Benchmark for Cr2N (P-31m)

### Volume
| source | value | notes |
|---|---|---|
| r2SCAN+rVV10 | 10.16 Å³/atom | calculated |
| PET-OMat (a learned potential that was trained on PBE), at its own relaxed structure and not DFT's | 9.61 Å³/atom | calculated |
| r2SCAN+D4 | 10.15 Å³/atom | calculated |
| PBE+U | 12.21 Å³/atom | calculated |
| PBE0 | 10.98 Å³/atom | calculated |
| GGA-PBE | 9.78 Å³/atom | calculated |
| DFT-LDA | 9.12 Å³/atom | calculated |
| vdW-DF-cx | 9.41 Å³/atom | calculated |
| GGA-PBEsol | 9.34 Å³/atom | calculated |
| r2SCANh | 10.89 Å³/atom | calculated |
| HSE06+D3 | 10.57 Å³/atom | calculated |
| revPBE | 10.04 Å³/atom | calculated |
| r²SCAN | 10.29 Å³/atom | calculated |
| HSE | 11.07 Å³/atom | calculated |
| experiment | 9.97 Å³/atom | diffraction |

### Lattice constant a
| source | value | notes |
|---|---|---|
| r2SCAN+D4 | 4.833 Å | calculated |
| GGA-PBE | 4.774 Å | calculated |
| vdW-DF-cx | 4.736 Å | calculated |
| MS2 | 4.81 Å | calculated |
| BEEF-vdW | 4.804 Å | calculated |
| GGA-PBEsol | 4.721 Å | calculated |
| HSE | 4.988 Å | calculated |
| r²SCAN | 4.856 Å | calculated |
| optB88-vdW | 4.775 Å | calculated |
| rev-vdW-DF2 | 4.755 Å | calculated |
| SCAN | 4.828 Å | calculated |
| DFT-LDA | 4.685 Å | calculated |
| RPBE | 4.824 Å | calculated |
| revTPSS | 4.747 Å | calculated |
| experiment | 4.806 Å | ε-Cr2N, hcp Cr with ordered N, N-rich phase boundary, superstructure cell |
| experiment | 4.8 Å | N sites partially disordered |
| experiment | 4.759 Å | hexagonal |